DFT results

When CdZn₃S₃Se in Cm, no. 8 ((001) in-plane biaxial strain of +1.6%) is calculated with DFT (PBE), the directionally averaged hole effective mass (harmonic mean) is 0.354 m_0, the E_strained − E_unstrained is 3.230 meV/atom and the average of the two in-plane principal stresses (tension taken as positive) is 1.426 GPa. We ran rev-vdW-DF2 on Cd2SSe in Amm2 and found that its ρ_calc is 5.912 g/cc, its mean nearest-neighbour distance is 2.691 Å, its lattice parameter a is 3.895 Å, its b is 3.833 Å, its lattice constant c is 12.64 Å and its Cd-site bond length averaged over the 5 nearest neighbours is 2.751 Å. We ran HSE06@PBE on W₃MoO₁₂ in I4mm, no. 107 and found that its computed band gap is 2.00 eV. When Hf3N4 in I-43d is calculated with rSCAN (remark: doubtful: it includes the strain energy of another functional's geometry), the formation energy from the elements is -1.77 eV per atom. We ran GFN1-xTB (tight binding) on In₃PAs₂ in Imm2, no. 44 and found that its G_VRH is 17.27 GPa, its Young's modulus (Voigt–Reuss–Hill average) is 47.10 GPa, its Poisson's ratio (Voigt–Reuss–Hill average) is 0.363, its Vickers hardness H_V from an empirical formula is 2.608 GPa, its longitudinal sound speed in the polycrystalline material is 3.905 km/s and its polycrystalline transverse sound velocity is 1.808 km/s. When InGa₃Al₂P₆ in P4̄m2, no. 115 ((110) in-plane biaxial strain of -3%, no out-of-plane cell relaxation) is calculated with PBE0@PBE, the computed direct band gap is 2.535 eV. When a sheet of Bi2Te3 is calculated with HSE06@PBE, the ionization potential is 5.69 eV. We ran PET-OMat-S+D3(BJ) (machine-learned potential) on CdHgSTe in P3m1, no. 156 ((0001) in-plane biaxial strain of +0.8%) and found that its E_strained − E_unstrained is 0.814 meV/atom and its average of the two in-plane principal stresses (tension taken as positive) is 0.525 GPa. When Sc₂GaAlN₄ in P4/mmm, no. 123 is calculated with r²SCAN+SOC, the bulk modulus B_0 is 219 GPa. We ran r2SCAN meta-GGA on Zr₂Rh₄AlSb in R3̄m, no. 166 and found that its density of states within about 0.2 eV of the Fermi energy is 0.379 states/eV per atom. When WSnS₂Te₂ in Imm2, no. 44 ((100) in-plane biaxial strain of +1%) is calculated with PET-OMat-S (machine-learned potential), the atomic volume is 30.4 Å³/atom. When Au2Na in Fd-3m is calculated with r2SCAN meta-GGA, the atomic volume is 20.2 Å³/atom. As measured, it has a volume of 20.16 Å³/atom (diffraction). We ran DFT (PBE) on tetragonal rutile SnO₂ (remark: without LO-TO splitting) and found that its highest phonon wavenumber at q = 0 (without LO–TO splitting) is 685 cm-1. When it is measured, the highest zone-centre phonon is 782 cm⁻¹ (rutile, single crystal, B2g). We ran r2SCAN meta-GGA on a sheet of NbTeSe and found that its density of states within about 0.2 eV of the Fermi energy is 0.985 states/eV per atom. We ran vdW-DF-C09 on calcite-type AlBO₃ and found that its atomic volume is 8.0 Å³/atom. Measurements on it find a volume of 7.91 Å³/atom (diffraction). We ran DFT (PBE) on CdZnTe2 in P3m1 (+1.5% uniaxial strain along [11-20]) and found that its computed band gap is 0.58 eV. When Ni₅Pd₃ in I4/mmm, no. 139 is calculated with MACE-MPA-0 (machine-learned potential) (remark: without LO-TO splitting), the highest phonon wavenumber at q = 0 (without LO–TO splitting) is 267 cm-1. When beta-InSe is calculated with PET-OMat-S+D3(BJ) (machine-learned potential) (remark: without LO-TO splitting), the highest phonon wavenumber at q = 0 (without LO–TO splitting) is 221 cm-1. As measured, it has a highest zone-centre phonon of 227 cm⁻¹ (micro-Raman at room temperature). When β-Fe2PO5 in I41/amd (at 5 GPa) is calculated with DFT (PBEsol), the atomic volume is 10.8 Å³/atom. When Fe2PO5 (I41/amd) at ambient pressure is measured, the volume is 11.13 Å³/atom (17 K, diffraction). We ran PET-MAD-S 1.6 (machine-learned potential) on Zn4Se2STe in Pm (-1.5% biaxial strain in the (010) plane) and found that its atomic volume is 22.9 Å³/atom. When IrCo2NiGe2 in P-4m2 is calculated with SevenNet-l3i5 (machine-learned potential), the lowest zone-centre optic mode frequency (negative when imaginary) is 85.12 cm-1. When Nb3Co3SnGeSi2 in Pm (+1% uniaxial strain along [100]) is calculated with r2SCAN meta-GGA (remark: doubtful: the cells may differ in a second way, such as a distortion that only some of them made, so their differences needn't come from the stated change), the b is 3.615 Å, the lattice constant c is 6.898 Å, the d_min(Co–first shell) is 2.221 Å, the distance from cobalt to the furthest atom in its first coordination sphere is 2.627 Å and the mean transverse normal strain is -0.395 %. When GaAlNAs in R3m is calculated with rev-vdW-DF2, the atomic volume is 16.7 Å³/atom. We ran DFT (PBE) on CdZnSSe in P3m1 (+1% biaxial strain in the (0001) plane) and found that its perpendicular strain ε_⊥ along the (0001) normal is -0.660 %. We ran DFT (PBE) on Sn₂Pt₂S₇Se in Cm, no. 8 and found that its directionally averaged hole effective mass (harmonic mean) is 0.760 m_0. We ran PBE+D3(BJ) on 6H-SiC in P63mc (started as P63mc (form 2)) and found that its energy relative to the P63mc (form 1) phase is -0.51 meV/atom. We ran DFT (PBE) on Hf₂WVO₈ in C2/m, no. 12 ((001) in-plane biaxial strain of -1%) and found that its lattice parameter a is 9.509 Å, its b is 6.206 Å, its lattice constant c is 4.861 Å, its ρ_calc is 8.333 g/cc, its mean nearest-neighbour distance is 2.000 Å and its d_min(W–first shell) is 1.952 Å. We ran DFT (PBE) on MnFePt₆ in Fm3̄m, no. 225 and found that its net magnetization is 1.08 μ_B/atom. We ran GW (G₀W₀@PBE) on InAlN₂ in P3m1, no. 156 and found that its computed band gap is 2.02 eV. In the lab, Al0.5In0.5N (alloy, wurtzite, P63mc) shows an optical gap of 2.56 eV (film, sputtered on sapphire, degenerate n-type 10^20-10^21 cm-3, Burstein-Moss shifted). When PbHgSeTe in R3m is calculated with r2SCAN meta-GGA (remark: doubtful: this method may have relaxed the cell to another structure than the given one; without LO-TO splitting), the highest phonon wavenumber at q = 0 (without LO–TO splitting) is 131 cm-1. When rutile MoO2 in P42/mnm is calculated with PW91, the net magnetization is 0.65 μ_B/atom. We ran DFT (PBEsol) on YNbO₄ in Pmn2₁, no. 31 (remark: doubtful) and found that its electron effective mass is 3.85 m_0.